Computed values

* olivine dimagnesium silicate, -4.5% axial strain in the [100] direction: rigid-ion Morse (force field) volume 10.3 Å³ per atom; vs expt.: unstrained Mg2SiO4 (Pnma): volume = 10.34 Å³/atom (diffraction)
* ordered CdW0.5Mo0.5O4 (space group P2, No. 3): TASK (remark: doubtful: the k-points may have missed a band edge, or a crossing of bands) electron effective mass 2.34 electron masses
* InGaAlP3 (space group P3m1, No. 156), biaxially strained by +2% in the (0001) plane: PET-OMat-S (machine-learned potential) energy relative to the unstrained cell 8.383 meV/atom, mean in-plane stress, positive in tension 2.879 GPa
* SnSiO4 (space group Cmmm), at 3 GPa: r2SCAN meta-GGA electron effective mass 0.30 electron masses
* ordered Ta0.5Nb0.5P (space group P4/mmm, No. 123): DFT (PBEsol) formation energy -0.59 eV per atom
* ordered W0.25Mo0.75S1.5Se0.5 (space group Cm, No. 8), under 4 GPa pressure: GFN1-xTB (tight binding) hole mass (harmonic mean over directions) 0.725 m_e
* LaYO3 (lanthanum yttriate) (space group P3m1, No. 156): DFT (PBEsol) calculated smallest direct gap 4.340 eV
* cubic SrTiO3 (space group Pm-3m), +3% uniaxial strain along [111]: DFT (PBEsol) hole mass (harmonic mean over directions) 1.164 m_e, energy relative to the unstrained cell 8.857 meV/atom, uniaxial stress, positive in tension 8.030 GPa